First-principles data

As measured, MnS2 (Pa-3) has an ordered moment of 5 μB (for Mn, 4.2 K). We ran optB88-vdW on rhombohedral MnS<sub>2</sub> (R-3m) and found that its DOS near E<sub>F</sub> (about ±0.2 eV) is 0.310 states/eV per atom, its average v<sub>F</sub> is 1.978 10⁵ m/s, its spin polarization near the Fermi level is -27.21 % and its largest on-site spin moment is 2.836 Bohr magnetons.
We ran HSE on orthorhombic SnWO<sub>5</sub> (Amm2) and found that its V/N is 13.8 Å^3/atom.
We ran PET-MAD-S 1.6 (machine-learned potential) on tetragonal BaSrSn<sub>2</sub>N<sub>4</sub> (I-4) (+0.5% strain applied along the [110] axis) and found that its V/N is 17.7 Å^3/atom.
We ran GGA-PBEsol on trigonal Cd<sub>6</sub>S<sub>5</sub>Se (P3m1) and found that its elastic-constant Debye temperature T<sub>D</sub> is 211.7 K.
We ran PET-OMat-S (machine-learned potential) on tetragonal NaTbO<sub>2</sub> (I4<sub>1</sub>/amd) and found that its softest optical mode frequency at q = 0 (negative if unstable) is 75.07 cm-1.
We ran GGA-PBEsol on triclinic CaWSeO<sub>3</sub> (P1) and found that its direction-averaged optical dielectric constant is 5.500 and its mean long-wavelength refractive index is 2.345.
When beta-TiBr<sub>3</sub> (at p = 1 GPa) is calculated with rVV10 (remark: doubtful: the k-mesh, or the interpolation on it, may be too coarse), the DOS near E<sub>F</sub> (about ±0.2 eV) is 0.950 states/eV per atom, the spin polarization near the Fermi level is 50.88 % and the largest on-site spin moment is 0.133 Bohr magnetons.
When monoclinic GdSiO (C2/m) is calculated with r2SCANh, the net magnetic moment μ is 0.00 μB per atom.
Measurements on InVO4 (Cmcm) find a volume of 13.53 Å³/atom (diffraction). We ran PET-OMat-S (machine-learned potential) on wolframite-type InVO<sub>4</sub> and found that its V/N is 11.5 Å^3/atom.
When rhombohedral Ti<sub>5</sub>Si (R32) is calculated with HSE12s (remark: without LO-TO splitting), the highest phonon wavenumber at q = 0 (without LO–TO splitting) is 401 cm-1.
When monoclinic AgAl (P2/m) is calculated with rev-vdW-DF2, the DOS near E<sub>F</sub> (about ±0.2 eV) is 0.344 states/eV per atom.
We ran r²SCAN on tetragonal LaAsO<sub>4</sub> (I4<sub>1</sub>/amd) and found that its softest optical mode frequency at q = 0 (negative if unstable) is 88.53 cm-1, its direction-averaged optical dielectric constant is 3.376, its mean long-wavelength refractive index is 1.837 and its optical birefringence (extraordinary minus ordinary) is 0.105.